* F1 I1 Rb1 (I4/mmm): TM volume 29.4 Å³/atom
* Ag2 Au6 Bi1 Sb1 (C2): GGA-PBEsol density 15.29 g/cm³, mean distance to the nearest neighbour 2.904 Å, lattice constant a 5.109 Å, lattice constant b 15.23 Å, lattice constant c 5.068 Å, β of the conventional cell 107.9 °
* V2Cu5Ni (P-4m2): GGA-PBEsol density of states within about 0.2 eV of the Fermi level 0.766 states/eV per atom
* Al1 K1 Te2 (P4$_{2}$/m): r2SCAN meta-GGA volume 48.5 Å³/atom
* Ti6In2N (P-3m1), at 3 GPa: r2SCAN meta-GGA lattice constant a 5.883 Å, lattice constant c 4.765 Å, density 6.173 g/cm³, mean distance to the nearest neighbour 2.263 Å, shortest distance from Ti to its first shell of neighbours 2.072 Å, longest distance from Ti to its first shell of neighbours 2.072 Å
* Hf2NbSb (Ama2), on the lattice of Ti2NbSb: r2SCAN meta-GGA mean distance to the nearest neighbour 2.688 Å, mean distance from the Hf site to its 14 nearest neighbours 3.041 Å
* Mn2Ni3 (I4/mmm): GGA-PBEsol (remark: not the ground state; doubtful: it relaxed to a cell whose proportions differ from the given one's by over 8%) calculated band gap 0.00 eV
* BaCu2Si (R3m): r²SCAN+rVV10 volume 21.3 Å³/atom
* O5 Pd1 Ra1 Sr2 (Immm), uniaxially strained by +0.8% along [010]: PET-MAD-S 1.6 (machine-learned potential) volume 15.7 Å³/atom
* Mg2CuScS4 (I-42m): GGA-PBEsol bulk modulus 67 GPa
* Co2 Ir1 Si4 W2 (P3m1): SCAN calculated band gap 0.00 eV
* Co1 Mn1 Pt1 V1 (Pmmm): SevenNet-0 (machine-learned potential) (remark: doubtful: it relaxed to a cell whose proportions differ from the given one's by over 8%) volume 13.4 Å³/atom
* Cl6 Cs1 In1 Pb1 (P312), biaxially strained by -1.5% in the (0001) plane: PBEsol+D3(BJ) calculated band gap 3.35 eV
* In1 Sb1 Sn1 (P6$_{3}$mc): HSE06 hybrid DFT (remark: doubtful: it includes the strain energy of another functional's geometry) formation energy 0.02 eV/atom
* Ag2 Ba1 O3 Se1 Si1 (Cmm2), biaxially strained by +2% in the (100) plane: r2SCAN meta-GGA electron effective mass 0.36 m_e
* As1 S1 U1 (I4/mmm): PBEsol+SOC (remark: doubtful) magnetic moment 0.50 μB/atom [experiment: As1 S1 U1 (P4/nmm): saturation moment per atom 0.39 μB (4.2 K, spontaneous moment from easy-axis magnetisation)]
* AlNbO4 (Cmcm): QSGW calculated smallest direct gap 6.931 eV
* Co3 Ir1 Sb4 Ti4 (P-43m): PET-OMat-S (machine-learned potential) (remark: without LO-TO splitting) highest zone-center phonon 298 cm-1
* Mn1 O4 V1 (Pmc2$_{1}$): CHGNet 0.3.0 (machine-learned potential) volume 11.2 Å³/atom
* In4Al2Sb3As3 (P-4m2), -1.2% biaxial strain in the (001) plane: GGA-PBEsol reflectance at 589 nm 40.45 %, refractive index at 589 nm 4.102, refractive index at 193 nm 0.833, extinction coefficient at 193 nm 2.166
* Ru1 Si4 Zr4 (C2/m), sheared by +2.4% between the [010] and [001] axes: AM05 density of states within about 0.2 eV of the Fermi level 0.479 states/eV per atom
* MgLa2SiO6 (R-3), -1.2% biaxial strain in the (0001) plane: GGA-PBEsol electron effective mass 0.80 m_e
* TiNb3Co7Cu (R3m), -4.5% uniaxial strain along [11-20], other dimensions held: GGA-PBEsol density of states within about 0.4 eV of the Fermi level 1.384 states/eV per atom, energy relative to the unstrained cell 37.67 meV/atom, uniaxial stress, positive in tension -22.43 GPa
* LaClAt2 (R3m): rev-vdW-DF2 formation energy -1.82 eV/atom